DFT results

With DD-RSH-CAM, we obtain for Sb substituting for Te in Ba2OTe in P4/nmm (12.5% Sb) (remark: doubtful) a theoretical widest gap near the Fermi level of 1.308 eV. As measured, Ba2OTe (P4/nmm) has an optical gap of 2.93 eV (for light polarised perpendicular to c, at an unstated temperature, by optical absorption, on a thin flake of a single crystal).
With HSE06, we obtain for a neutral Mg vacancy (site 1 of 2) in Mg2Cd3ZnSe6 in Cm (36-atom cell) a theoretical widest gap near the Fermi level of 1.862 eV, a theoretical gap between filled and empty levels of 0.000 eV and a largest spin moment on one atom of 0.319 μB.
With HSE06, we obtain for CuSiO₃ in P2₁/m (remark: not the ground state; doubtful) a theoretical widest gap near the Fermi level of 3.787 eV. Experiment gives CuSiO3 (dehydrated dioptase, R-3) a band gap of 3.52 eV (powder, 300 K, UV-VIS reflectance).
With mBEEF, we obtain for a neutral vacant O site (Va_{O}) (3-fold site) in LiMnPO₄ in Cmcm (28-atom simulation cell) (remark: not the ground state) a theoretical widest gap near the Fermi level of 2.583 eV and a theoretical gap between filled and empty levels of 2.583 eV.
Calculations on Sr₃Ga₃Si₂SbO₁₄ in P321 with HSE06 yield a theoretical widest gap near the Fermi level of 5.516 eV and a theoretical gap between filled and empty levels of 5.516 eV.
With B3PW91, we obtain for Cu-site Mn (Mn_{Cu}) in CuAsSe₂ in Pnma (with 6.25% manganese) (remark: doubtful) a theoretical widest gap near the Fermi level of 0.417 eV.
With HSE06+D3(BJ), we obtain for a neutral vacant S site (Va_{S}) (site 1 of 3) in W₂S₃Se in Imm2 (24-atom simulation cell) a theoretical widest gap near the Fermi level of 0.752 eV and a theoretical gap between filled and empty levels of 0.752 eV.
With M06-SX, we obtain for a neutral Cl interstitial (Clᵢ) in Tl₂MnGeCl₆ in R-3 (30-atom simulation cell) (remark: not the ground state) a theoretical widest gap near the Fermi level of 3.005 eV, a theoretical gap between filled and empty levels of 0.000 eV, a net spin moment of the cell of 14 μB and a largest spin moment on one atom of 4.584 μB.
With HSE06, we obtain for Zn-site Cd (Cd_{Zn}) in ZnAl₂Te₄ in I-4 (on 1 of 5 sublattice sites) a theoretical widest gap near the Fermi level of 2.572 eV and a theoretical gap between filled and empty levels of 2.572 eV.
Calculations on KNa₂BiBr₆ in R3 with r2SCAN+D3(BJ)-ATM yield a theoretical widest gap near the Fermi level of 4.013 eV and a theoretical gap between filled and empty levels of 4.013 eV.
With TPSSh, we obtain for Mo₂SeTe₃ in P2/m a theoretical widest gap near the Fermi level of 1.073 eV and a theoretical gap between filled and empty levels of 1.073 eV.
With DD-PBE0, we obtain for O-site S (S_{O}) (next to 1 Ti and 3 Zn) in ordered inverse spinel Zn₂TiO₄ (on 1 of 16 sublattice sites) a theoretical widest gap near the Fermi level of 3.563 eV and a theoretical gap between filled and empty levels of 3.563 eV. When undoped Zn2TiO4 (cubic inverse spinel, Fd-3m) is measured, the optical gap is 3.44 eV (direct Tauc plot, phase assigned within multiphase powder, diffuse reflectance Tauc plot).
Calculations on Pt substituting for Sc (site 1 of 2) in Sc2S3 in Fddd (1 in 16) with HSE06 yield a theoretical widest gap near the Fermi level of 0.924 eV, a theoretical gap between filled and empty levels of 0.924 eV, a net spin moment of the cell of 1 μB and a largest spin moment on one atom of 0.449 μB. When undoped Sc2S3 (Fddd) is measured, the band gap is 2.8 eV.
With LDA, we obtain for La-site Sr (Sr_{La}) (site 3 of 4) in LaP₂ in Cc (on 1 of 8 sublattice sites) a theoretical widest gap near the Fermi level of 0.483 eV and a theoretical gap between filled and empty levels of 0.000 eV.
With DD-r2SCANH, we obtain for O-site F (F_{O}) (site 3 of 5) in SrBiVO₅ in P-1 (on 1 of 20 sublattice sites) a theoretical widest gap near the Fermi level of 3.569 eV, a theoretical gap between filled and empty levels of 3.569 eV, a net spin moment of the cell of 1 μB and a largest spin moment on one atom of 0.769 μB.
With HSE06+D3, we obtain for Ga₈Se₃S₅ in P3m1 a theoretical widest gap near the Fermi level of 2.234 eV and a theoretical gap between filled and empty levels of 2.234 eV.